r2SCAN predicts that Ti<sub>2</sub>TcO<sub>6</sub> (No. 44) has a magnetic moment of 0.00 μB per atom.
r2SCAN predicts that MnZn<sub>2</sub>As<sub>2</sub> (No. 164) has a largest atomic moment of 4.41 μB, a magnetisation of 0.00 T, a size of the spin polarisation at Fermi level of 0.00 % and a lead of parallel spins over the best other order of -30.5 meV per magnetic atom.
r²SCAN+rVV10 gives LiMgCdAlTe<sub>4</sub> (No. 82) a magnetic moment of 0.00 μB per atom.
PET-MAD, harmonic, on a structure that the potential relaxed and DFT didn't predicts that Ir<sub>2</sub>WTe<sub>6</sub> (No. 2) has a lowest optical phonon at Γ (negative if imaginary) by a learned potential of 41 cm⁻¹, a highest phonon at Γ without the LO shift by a learned potential of 218 cm⁻¹, a lowest phonon among the waves that double the cell (negative if imaginary) by a learned potential of 5 cm⁻¹, a most imaginary phonon (negative, or 0 if there is none) by a learned potential of 0 cm⁻¹, a top of the phonon spectrum by a learned potential of 219 cm⁻¹ and a mean phonon frequency by a learned potential of 122 cm⁻¹.
derived from r²SCAN and from diffusion Monte Carlo on cohesion (with LDA's fixed nodes) predicts that magnesium metaborate (No. 15) has a cohesive energy per volume by diffusion Monte Carlo of 0.807 eV/Å³.
r2SCAN gives Mn4AlGe (Amm2) a volume of 14.1 Å³ per atom.
r²SCAN+U+rVV10 predicts that YFeO<sub>2</sub>(AsO<sub>4</sub>) (No. 11) has a computed band gap of 1.66 eV.
r2SCAN gives alpha-lithium nitride a volume of 10.9 Å³ per atom. As measured, it has a volume of 11.36 Å³/atom (diffraction).
r2SCAN gives Mn2Ni3Si3 (P21/m) a volume of 12.0 Å³ per atom.
r²SCAN+U gives CuNiO<sub>2</sub> (No. 63) a largest atomic moment of 1.64 μB and a magnetisation of 0.00 T.
r2SCAN predicts that Mn<sub>4</sub>GaGe (No. 129) has a bulk modulus of 85 GPa.
r2SCAN predicts that ScSiO<sub>3</sub> (No. 14) has a volume of 11.8 Å³ per atom.
r2SCAN predicts that Ti<sub>7</sub>Mn<sub>2</sub>Cu<sub>3</sub>O<sub>2</sub> (No. 74) has an energy above competing phases of 26 meV/atom and a states at Fermi level of 0.54 per eV per atom.
r²SCAN+U predicts that CoIrO<sub>3</sub> (No. 113) has a volume of 11.0 Å³ per atom.
r2SCAN predicts that CrMn<sub>3</sub>Al<sub>2</sub>B<sub>4</sub> (No. 25) has a volume of 9.5 Å³ per atom.
r²SCAN+rVV10 predicts that Ir<sub>2</sub>AsO<sub>5</sub> (No. 12) (remark: the magnetic order is undecided) has a largest atomic moment of 0.07 μB, a magnetisation of 0.01 T, a size of the spin polarisation at Fermi level of 1 % and a lead of parallel spins over the best other order of 0.0 meV per magnetic atom.
r2SCAN gives HfTiFe4 (F-43m) a bulk modulus of 150 GPa.
r²SCAN+rVV10 gives NiCoMnMo<sub>4</sub>B<sub>7</sub>N<sub>7</sub>S<sub>8</sub>Cl<sub>6</sub> (No. 147) a volume of 16.1 Å³ per atom.
the learned potential PET-MAD, at its own relaxed structure and not DFT's gives La<sub>3</sub>GaO<sub>6</sub> (No. 12) a volume in a learned potential, at its own relaxed structure of 17.62 Å³ per atom, a formation energy in a learned potential, at its own relaxed structures of -3.212 eV per atom and an energy above rivals in a learned potential, at its own relaxed structures of 138 meV per atom.
r²SCAN+rVV10 gives Pb3ZrO5 (P21/m) a formation energy of -2.09 eV per atom.
r²SCAN+rVV10 predicts that Pt<sub>3</sub>Se<sub>2</sub> (No. 164) has a magnetic moment of 0.00 μB per atom.
HSE06 gives orthorhombic barium disilicide a computed band gap of 1.22 eV. As measured, it has a band gap of 1.3 eV (orthorhombic BaSi2 type, 300 K, indirect).
r²SCAN+U+rVV10 predicts that TiSO<sub>4</sub> (No. 111) has a computed band gap of 0.44 eV.
r2SCAN predicts that BaFe<sub>4</sub>As<sub>4</sub> (No. 25) has a magnetic moment of 0.00 μB per atom.